Calculated properties

PBEsol run on Mg2TiNb2In [Cm], SL with (m, n) = (2, 2) finished: E_f = 0.11 eV atom⁻¹
HSE06 run on Fe4MnCoPt4Ni2 [P4mm], SL with (m, n) = (1, 1) (remark: doubtful: it includes the strain energy of another functional's geometry) finished: E_f = -0.37 eV atom⁻¹
r2SCAN run on B2 HfRh finished: E_f = -0.91 eV atom⁻¹; vs lab value: formation enthalpy -191.6 kJ/mol (experimental value quoted from Topor and Kleppa)
r2SCAN run on CuAgIn2Te4 [Pm], SL with (m, n) = (2, 2) finished: E_f = -0.31 eV atom⁻¹